Computed values

Q: What does GGA-PBEsol give for SnSi3 (No. 115)?
A: The arithmetic mean of the Voigt and Reuss shear moduli is 46.34 GPa, the Young's modulus E in the Hill approximation is 114.0 GPa, the c11 is 139.4 GPa, the c12 is 24.92 GPa, the c13 is 47.04 GPa and the c33 is 117.5 GPa.

Experimentally, GaAs (F-43m) has a shear modulus of 48.7 GPa, a Young's modulus of 116 GPa, a C11 of 118.8 GPa (single crystal, 300 K), a C12 of 53.2 GPa and a C44 of 59.5 GPa (zinc blende, single crystal, 300 K).
Q: What does MS2 give for GaAs (gallium(III) arsenide)?
A: The arithmetic mean of the Voigt and Reuss shear moduli is 44.59 GPa, the Young's modulus E in the Hill approximation is 111.5 GPa, the c11 is 115.7 GPa, the c12 is 53.54 GPa and the c44 is 56.82 GPa.